Simulation summary

Calculations on YScAg₄ [Cmmm] with DFT (r2SCAN) yield an electron-phonon coupling constant λ of 0.163 and an electrons' mean free path at 300 K of 16.44 nm.
Calculations on ordered W₀.₅Mo₀.₅Rh [Pmm2] with DFT (r2SCAN) yield an electron-phonon coupling constant λ of 0.569 and an electrons' mean free path at 300 K of 6.008 nm.
Calculations on InAuNiSn [P3m1] ((112̄0)-plane biaxial strain: +0.75%) with DFT (PBEsol) yield an electron-phonon coupling constant λ of 0.382 and an electrons' mean free path at 300 K of 11.43 nm.
Calculations on Pt₃Cu [Cmmm] with DFT (PBEsol) yield an electron-phonon coupling constant λ of 0.258 and an electrons' mean free path at 300 K of 11.76 nm.
With DFT (r2SCAN), we obtain for Ta₄W₃Al [Pmmm] an electron-phonon coupling constant λ of 0.349 and an electrons' mean free path at 300 K of 8.304 nm.
Calculations on PdAg₃ [Pm3̄m] with DFT (r2SCAN) yield an electron-phonon coupling constant λ of 0.117 and an electrons' mean free path at 300 K of 49.23 nm.
With DFT (PBEsol), we obtain for Nb3Mo3NiAl [Pmm2] (remark: doubtful) an electron-phonon coupling constant λ of 1.161 and an electrons' mean free path at 300 K of 1.061 nm.
Calculations on Ca₂Ga₃Si [Cm] with DFT (r2SCAN) yield an electron-phonon coupling constant λ of 0.646 and an electrons' mean free path at 300 K of 4.277 nm.
With DFT (r2SCAN), we obtain for Sc₃Ru₂Pt [Cmmm] an electron-phonon coupling constant λ of 0.154 and an electrons' mean free path at 300 K of 23.02 nm.
Calculations on MgSc₃O [Pmmm] with DFT (r2SCAN) yield an electron-phonon coupling constant λ of 0.254 and an electrons' mean free path at 300 K of 6.415 nm.
Calculations on Sr2CdAu [Amm2] with DFT (r2SCAN) yield an electron-phonon coupling constant λ of 0.331 and an electrons' mean free path at 300 K of 8.363 nm.
Calculations on IrPtSi2 [Pmn21] with DFT (r2SCAN) yield an electron-phonon coupling constant λ of 0.320 and an electrons' mean free path at 300 K of 10.14 nm.
With DFT (r2SCAN), we obtain for TaMoPt₂ [Cmmm] (remark: doubtful) an electron-phonon coupling constant λ of 0.579 and an electrons' mean free path at 300 K of 5.701 nm.
With DFT (r2SCAN), we obtain for ordered RuGa₀.₅Al₀.₅ [Fm3̄m] (fixed Co₂GaAl cell) an electron-phonon coupling constant λ of 0.305 and an electrons' mean free path at 300 K of 11.15 nm.
Experiment gives unstrained TaC (rock salt, Fm-3m) an electron–phonon coupling constant of 0.65 (powder, by McMillan's formula, specific heat and Tc with McMillan formula). With DFT (r2SCAN), we obtain for cubic TaC ((110)-plane biaxial strain: -0.8%) (remark: doubtful) an electron-phonon coupling constant λ of 0.944 and an electrons' mean free path at 300 K of 3.839 nm.
Calculations on ordered Ga₁.₅Al₀.₅NP [P3m1] (uniaxial ε_[112̄0] = +1.5%, ε_⊥ = 0) with DFT (PBEsol) (remark: doubtful) yield an electron-phonon coupling constant λ of 0.175 and an electrons' mean free path at 300 K of 23.17 nm.
With DFT (r2SCAN), we obtain for ordered TaW₀.₅Mo₀.₅ [Fm3̄m] an electron-phonon coupling constant λ of 0.413 and an electrons' mean free path at 300 K of 12.08 nm.
Calculations on PtNiB₂ [Pmn2₁] (fixed CoNiB₂ cell) with DFT (r2SCAN) yield an electron-phonon coupling constant λ of 0.498 and an electrons' mean free path at 300 K of 5.454 nm.
Calculations on SrCuIn [C2/m] (on the lattice of SrAgIn) with DFT (r2SCAN) yield an electron-phonon coupling constant λ of 0.619 and an electrons' mean free path at 300 K of 4.630 nm.
With DFT (r2SCAN), we obtain for Ca₂ZnAl₆ [C2/m] an electron-phonon coupling constant λ of 0.385 and an electrons' mean free path at 300 K of 9.900 nm.
With DFT (r2SCAN), we obtain for Sc₂ZrRu₃Si₃ [Amm2] an electron-phonon coupling constant λ of 0.445 and an electrons' mean free path at 300 K of 4.181 nm.
With DFT (r2SCAN), we obtain for Zr2TaMo3 [P2/m] an electron-phonon coupling constant λ of 1.048 and an electrons' mean free path at 300 K of 2.970 nm.
With DFT (r2SCAN), we obtain for V3W [Cmcm] an electron-phonon coupling constant λ of 0.754 and an electrons' mean free path at 300 K of 3.397 nm.
Calculations on Zr₃NbSi₄ [Pm] with DFT (r2SCAN) yield an electron-phonon coupling constant λ of 0.371 and an electrons' mean free path at 300 K of 6.576 nm.